First-principles data

When Hg2MnTi2S6 (space group C2/m) is calculated with r2SCAN+rVV10, the Mn atomic magnetic moment μ(Mn) is 2.88 μB and the Ti atomic magnetic moment μ(Ti) is -0.08 μB. When hexagonal Ti2AuAl3 (space group P63/mmc) is calculated with r2SCAN meta-GGA, the Ti atomic magnetic moment μ(Ti) is 0.63 μB. We ran r2SCAN meta-GGA on FePdSi (space group P4/nmm) and found that its Fe atomic magnetic moment μ(Fe) is 2.19 μB, its Pd atomic magnetic moment μ(Pd) is -0.05 μB and its Si atomic magnetic moment μ(Si) is -0.11 μB. We ran r2SCAN+U on monoclinic Zn2NiMn3O8 (space group C2/m) and found that its Ni atomic magnetic moment μ(Ni) is -1.67 μB. When monoclinic Cs2MgPu2S6 (space group C2/m) is calculated with r2SCAN+rVV10, the Pu atomic magnetic moment μ(Pu) is 4.01 μB. When W2Mn5AlB2 (space group P4/mbm) is calculated with r2SCAN meta-GGA, the W atomic magnetic moment μ(W) is -0.35 μB, the Al atomic magnetic moment μ(Al) is -0.03 μB and the B atomic magnetic moment μ(B) is -0.11 μB. When orthorhombic Ce2S3F (space group Ibam) is calculated with r2SCAN meta-GGA, the Ce atomic magnetic moment μ(Ce) is 0.55 μB. Experiment gives Mn2VGa (Fm-3m) an ordered moment of -1.28 μB (for Mn, 295 K, neutron diffraction at room temperature) and an ordered moment of 0.7 μB (for V, with roughly 8% anti-site disorder, at 6 K, by neutron diffraction). We ran r2SCAN meta-GGA on cubic Mn2VGa (space group Fm-3m) and found that its Mn atomic magnetic moment μ(Mn) is 3.38 μB, its V atomic magnetic moment μ(V) is -2.01 μB and its Ga atomic magnetic moment μ(Ga) is -0.04 μB. We ran r2SCAN+U on trigonal K3Cu2MnCl9 (space group P-3m1) and found that its Cu atomic magnetic moment μ(Cu) is -0.51 μB and its Mn atomic magnetic moment μ(Mn) is 4.26 μB. When Sr8ZnSn2 (space group C2/m) is calculated with r2SCAN meta-GGA, the Zn atomic magnetic moment μ(Zn) is -0.22 μB. When Sr5Ga2As (space group I4/mcm) is calculated with r2SCAN meta-GGA, the Ga atomic magnetic moment μ(Ga) is 0.07 μB and the As atomic magnetic moment μ(As) is 0.06 μB. When tetragonal K2NpF8 (space group I4/mmm) is calculated with r2SCAN+U, the Np atomic magnetic moment μ(Np) is 0.96 μB. We ran r2SCAN meta-GGA on tetragonal Co4Rh (space group I4/m) and found that its Co atomic magnetic moment μ(Co) is 2.05 μB and its Rh atomic magnetic moment μ(Rh) is 0.89 μB. We ran r2SCAN meta-GGA on La3CuO6 (space group Cmc21) and found that its Cu atomic magnetic moment μ(Cu) is 0.88 μB. When monoclinic KNpTiO5 (space group C2/c) is calculated with r2SCAN meta-GGA, the Np atomic magnetic moment μ(Np) is 1.78 μB. When trigonal RbCaMn2I8 (space group P-3) is calculated with r2SCAN+U+rVV10, the Mn atomic magnetic moment μ(Mn) is 4.43 μB. We ran r2SCAN+U on orthorhombic Ag2CuF4 (space group Cmmm) and found that its Cu atomic magnetic moment μ(Cu) is 0.76 μB. When orthorhombic Ba2Pt2In (space group Immm) is calculated with r2SCAN meta-GGA, the Pt atomic magnetic moment μ(Pt) is 0.05 μB and the In atomic magnetic moment μ(In) is 0.05 μB. When monoclinic Cs2Ac2PuO6 (space group C2/m) is calculated with r2SCAN+U, the Pu atomic magnetic moment μ(Pu) is 3.57 μB. We ran r2SCAN meta-GGA on cubic Sr4CuTi3O12 (space group Im-3m) and found that its Cu atomic magnetic moment μ(Cu) is 0.75 μB. We ran r2SCAN meta-GGA on monoclinic CrV2Te4 (space group Cm) and found that its Cr atomic magnetic moment μ(Cr) is 3.33 μB. When monoclinic Li4NiSeO6 (space group C2) is calculated with r2SCAN+U, the Ni atomic magnetic moment μ(Ni) is 1.68 μB. When Sc3TiCo2 (space group Cmcm) is calculated with r2SCAN meta-GGA, the Ti atomic magnetic moment μ(Ti) is 0.81 μB and the Co atomic magnetic moment μ(Co) is -0.57 μB. We ran r2SCAN+U+rVV10 on HgVSbI6 (space group P312) and found that its Hg atomic magnetic moment μ(Hg) is -0.12 μB and its V atomic magnetic moment μ(V) is 2.64 μB.